Computed values

| crystal | symmetry | system | functional | remark | calculated band gap [eV] | measured |
|---|---|---|---|---|---|---|
| TaOCl₂Br | C2/m | - | HSE06+D3(BJ) | - | 3.83 | - |
| Ga₅AlN₂P₄ | P3m1 | +1.6% biaxial strain in the (11-20) plane | SG4 | - | 0.00 | - |
| In₂Al₅P₃As₄ | R3m | on the lattice of In2Ga5P3As4 | LDA | - | 1.24 | - |
| GeSi3 | I-42d | +3% uniaxial strain along [100] | LC-ωPBE | - | 4.99 | - |
| Mg2CuAl | Amm2 | - | HSE | - | 0.00 | - |
| Zr₂O | P3̄m1 | - | mBEEF | - | 0.00 | - |
| Pt₃S₂SeOTe₂ | Cm | - | r²SCAN | doubtful: it relaxed to a cell whose proportions differ from the given one's by over 8% | 0.19 | - |
| Cs₂Na₃LiF₆ | C2 | - | r²SCAN | - | 6.92 | - |
| Mg₂SiO₄ | P3̄m1 | +1.2% uniaxial strain along [1-100] | r²SCAN | - | 5.59 | unstrained Mg2SiO4 (forsterite, Pnma): band gap = 8.7 eV (300 K, normal-incidence specular reflectance) |
| TaNb₂C₃ | P6̄2c | - | LDA | - | 0.00 | - |
| La2Ag3AuSi4 | C222 | at 3 GPa | HSE12 | - | 0.00 | - |
| ZrCuPdAu | Pmmm | - | MGGAC | - | 0.00 | - |
| HgP₂ | C2/m | - | rev-vdW-DF2 | - | 0.00 | - |
| SrCaO2 | P-4m2 | - | GGA-PBEsol | - | 2.49 | - |
| SrC₂ | C2/m | on the lattice of CaC2 | r²SCAN | - | 2.23 | - |
| Ba₂CuSi | R3m | on the lattice of Ba2PtSi | HSE | - | 0.00 | - |
| chalcopyrite ZnSnAs₂ | - | -1% biaxial strain in the (001) plane | HSE | - | 0.68 | unstrained ZnSnAs2 (I-42d): band gap = 0.7 eV (polycrystal, thermal gap from Arrhenius slope of high-temperature conductivity) |
| Sr4SeS5 | Cm | - | r²SCAN | - | 2.09 | - |
| RbPtO₆Cl | P312 | -1% uniaxial strain along [0001] | HSE | - | 3.30 | - |
| Ge₆Se₂Te₃S | C2 | on the lattice of Sn6Se2Te3S | HSE | - | 0.91 | - |
| AlInSSe₂ | Cc | - | GGA-PBEsol | - | 1.31 | - |
| Mg3ZnSi2O8 | Cm | +3% uniaxial strain along [001], other dimensions held | HSE | - | 5.33 | - |
| Al4ZrSiO10 | Amm2 | - | r2SCAN+D3(BJ) | - | 5.10 | - |
| CaSnF₆ | C2/m | - | DSH | - | 12.96 | - |
| Li3LaAs2 | P-3m1 | on the lattice of Li3LaSb2 | r2SCANh | - | 1.37 | - |
| TlIn₃H₄Te₄ | P1 | - | HISS | - | 1.70 | - |
| Ti₃Pd₅ | P4/mmm | -1.6% biaxial strain in the (110) plane | HSE | - | 0.00 | - |
| Cd₂Zr₃O₈ | C2/m | -1.6% uniaxial strain along [001] | HSE | - | 4.87 | - |
| Ba3SiO | Imma | at 3 GPa | HSE | - | 0.29 | Ba3SiO (orthorhombic inverse perovskite, Pnma) at ambient pressure: band gap = 0.62 eV (ceramic, 300 K, diffuse reflectance) |
| GdSc₃In₂N₆ | P3m1 | - | r²SCAN | - | 0.63 | - |
| SrBr2 | Pnma | - | r2SCAN+D3(BJ) | - | 5.19 | - |
| Hf₃STe₄Se | P1 | - | HSEsol | - | 0.34 | - |